compound, space group, system, experiment, method, remark, result
CsCl-type ruthenium monosilicide(110), -, -, -, "PET-MAD, on structures that it relaxed and DFT didn't", "on (110), with the saddle 0.37 eV below the gas", "barrier to splitting gaseous H2 by a learned potential, which relaxed the structures 0.00 eV"
CaY5(100), "Cm, no. 8", -, -, DFT-LDA, -, surface energy 0.97 J/m²
C4S6, "P21/c, no. 14", -, -, r2SCAN+rVV10, -, density 2.10 g/cm³; energy above competing phases 315 meV/atom; cohesive energy 4.61 eV/atom
MoF3 (molybdenum trifluoride), "R-3c, no. 167", -, -, HSE06 hybrid DFT, -, calculated least direct gap 4.11 eV
LaAuGe, "P63mc, no. 186", -, -, r2SCAN+rVV10, -, shear modulus 45 GPa; Young's modulus 115 GPa
ScGa3O6, "R3, no. 146", -, -, r2SCAN+U, -, shear modulus 92 GPa; Young's modulus 242 GPa
wurtzite-derived zinc antimony nitride, -, neutral zinc-site vacancy, -, r2SCAN meta-GGA, -, change of the net moment by a vacancy 0.00 μB
In2AsP, "P-4m2, no. 115", copper interstitial, -, r2SCAN+rVV10, may include the filling of a band, binding energy of one added Cu atom -1.92 eV
AgSbTe, "C2/m, no. 12", -, -, r2SCANh, -, density 6.62 g/cm³; energy above competing phases 41 meV/atom
Ni3(PO4)2 (nickel(II) phosphate), "Cmce, no. 64", -, Ni3(PO4)2 (P21/c): volume = 10.65 Å³/atom (diffraction), r2SCAN+U, -, volume 9.7 Å³ per atom
MnTi15S32, "Cm, no. 8", -, -, r2SCAN meta-GGA, the magnetic order is undecided, largest atomic moment 2.97 μB; magnetisation 0.04 T; lead of parallel spins over the best other order 0.0 meV per magnetic atom
Lu2ZrO5, "Cmcm, no. 63", -, -, HSE06 hybrid DFT, -, calculated least direct gap 5.97 eV
Sr2Ti3Ta4O18, "P21/c, no. 14", -, -, r2SCAN meta-GGA, -, calculated band gap 3.45 eV
Mg2HgTe3, "Cc, no. 9", nickel interstitial, -, "r2SCAN+rVV10, against HSE06's band edges", -, "defect's donor level, below the conduction-band bottom 0.89 eV; defect's deepest level, from the nearer band edge 0.89 eV"
K3Nb(O2)4, I-42m, -, -, r2SCAN meta-GGA, -, magnetic moment 0.00 μB per atom
alpha-sodium antimony disulfide, -, -, "band gap = 1.73 eV (monoclinic, powder, 300 K, UV-Vis diffuse reflectance)", HSE06 hybrid DFT, -, calculated band gap 1.57 eV
Ta2Ni3Ru3(0001), "P-6m2, no. 187", sites: 2, -, "RPA, on RPBE's structures", -, adsorption energy of CO in the RPA -1.83 eV
Mn2In2Ge, "P-3m1, no. 164", -, -, r2SCAN meta-GGA, -, density 7.02 g/cm³; energy above competing phases 73 meV/atom; cohesive energy 3.07 eV/atom; states at Fermi level 0.52 per eV per atom
Mg2ZnSeS2, Cmc21, -, -, HSE06 hybrid DFT, -, calculated band gap 3.78 eV
CaRuO4, "P-1, no. 2", -, -, r2SCAN meta-GGA, -, largest atomic moment 0.80 μB; magnetisation 0.00 T; lead of parallel spins over the best other order -17 meV per magnetic atom
HeCo12Al38, Cm, no spin, -, r2SCAN meta-GGA, -, density 4.03 g/cm³; cohesive energy 4.10 eV/atom; states at Fermi level 0.29 per eV per atom
Li2SrMg10, "Fmmm, no. 69", -, -, r2SCAN meta-GGA, -, bulk modulus 31 GPa
orthorhombic chromium vanadate(112), -, -, -, "HSE06, as a correction to r2SCAN+rVV10", about 0.9 eV less on a face of like energy, ionisation energy by HSE06 8.31 eV; electron affinity by HSE06 at the most stable face 4.61 eV
Ag2AuBr6, "P-1, no. 2", -, -, r2SCAN+rVV10, -, magnetic moment 0.00 μB per atom